cubic niobium carbide; DFT (PBEsol); density of states within about 0.4 eV of the Fermi level 0.359 states/eV per atom; Drude plasma energy (mean over directions) 7.566 eV; resistivity times mean free path, ρλ (mean over directions) 7.102 10⁻¹⁶ Ω m²
AlB2-type vanadium diboride; TPSS; density of states within about 0.4 eV of the Fermi level 0.371 states/eV per atom
Li5Mg3 (space group Cmmm); DFT-LDA; density of states within about 0.4 eV of the Fermi level 0.451 states/eV per atom; shear modulus (Hill average) 12.05 GPa; Young's modulus (Hill average) 31.11 GPa; highest zone-centre vibration of the computed cell 345.6 cm⁻¹; Poisson's ratio (Hill average) 0.291; longitudinal speed of sound in a polycrystal 5.892 km/s
rock-salt hafnium nitride; revPBE; density of states within about 0.4 eV of the Fermi level 0.297 states/eV per atom
WV (space group Pm-3m); DFT (r2SCAN); density of states within about 0.4 eV of the Fermi level 0.852 states/eV per atom
rock-salt hafnium carbide; DFT (PBE); density of states within about 0.4 eV of the Fermi level 0.144 states/eV per atom
body-centered cubic lithium, initially I-43d; DFT (PBEsol); density of states within about 0.4 eV of the Fermi level 0.477 states/eV per atom; energy relative to the bcc structure 0.57 meV/atom
Ti2CN (space group P4/mmm); DFT (PBEsol); density of states within about 0.4 eV of the Fermi level 0.309 states/eV per atom; shear modulus (Hill average) 209.6 GPa; Young's modulus (Hill average) 504.7 GPa; highest zone-centre vibration of the computed cell 619.5 cm⁻¹; energy of mixing from TiC and TiN in the Fm-3m structure -34.91 meV/atom; Poisson's ratio (Hill average) 0.204 [lab value: Ti2CN (alloy, Fm-3m): Young's modulus 430 GPa (sound velocity), Poisson's ratio 0.17 (sound velocity)]
rock-salt scandium monosulfide; DFT (PBEsol); density of states within about 0.4 eV of the Fermi level 0.488 states/eV per atom
Y4PS3 (space group Pm-3m); DFT (PBEsol); density of states within about 0.4 eV of the Fermi level 0.357 states/eV per atom; shear modulus (Hill average) 59.44 GPa; Young's modulus (Hill average) 149.2 GPa; highest zone-centre vibration of the computed cell 315.8 cm⁻¹; Poisson's ratio (Hill average) 0.255; longitudinal speed of sound in a polycrystal 6.114 km/s
Rh3Ru (space group Pm-3m); SCAN; density of states within about 0.4 eV of the Fermi level 1.146 states/eV per atom; energy of mixing from Rh and Ru in the Fm-3m structure 13.85 meV/atom
ordered Hf0.5Ti0.5N (space group P4/mmm), superlattice with 1/1 periodicity; DFT (r2SCAN); density of states within about 0.4 eV of the Fermi level 0.410 states/eV per atom; Drude plasma energy (mean over directions) 7.904 eV; Drude plasma energy (in the basal plane) 7.916 eV; Drude plasma energy (along c) 7.880 eV; resistivity times mean free path, ρλ (mean over directions) 6.336 10⁻¹⁶ Ω m²; resistivity times mean free path, ρλ (in the basal plane) 6.362 10⁻¹⁶ Ω m²
L10 PdAu (space group P4/mmm); LDA (VWN) (remark: doubtful); density of states within about 0.4 eV of the Fermi level 0.966 states/eV per atom
Pb3Ag (space group Pm-3m); DFT (PBEsol); density of states within about 0.4 eV of the Fermi level 0.419 states/eV per atom; shear modulus (Hill average) 11.51 GPa; Young's modulus (Hill average) 32.30 GPa; highest zone-centre vibration of the computed cell 87.76 cm⁻¹; Poisson's ratio (Hill average) 0.403; longitudinal speed of sound in a polycrystal 2.489 km/s
TiNbC2 (space group P4/mmm), 1 + 1 superlattice; vdW-DF-C09; density of states within about 0.4 eV of the Fermi level 0.313 states/eV per atom
TaHf3C4 (space group Pm-3m); DFT (PBEsol) (remark: doubtful); density of states within about 0.4 eV of the Fermi level 0.199 states/eV per atom